1. GdB6 (Pm-3m): PBE+D3 spin moment of Gd 6.78 μB [experimental value: ordered moment 6.9 μB (for Gd, by neutron diffraction)]
2. GdC2 (I4/mmm): r2SCAN+D4 spin moment of Gd 6.93 μB
3. GdPt2 (Fd-3m): vdW-DF2 spin moment of Gd 6.90 μB
4. GdAg2 (I4/mmm): HSE06 spin moment of Gd 7.14 μB
5. GdPd3 (Pm-3m): BEEF-vdW spin moment of Gd 6.95 μB
6. CsGdZnTe3 (Cmcm): vdW-DF3-opt2 spin moment of Gd 6.89 μB
7. Gd(NO3)(OH)2 (P2_1): HSEsol spin moment of Gd 6.89 μB
8. zircon GdVO4: AM05 spin moment of Gd 6.82 μB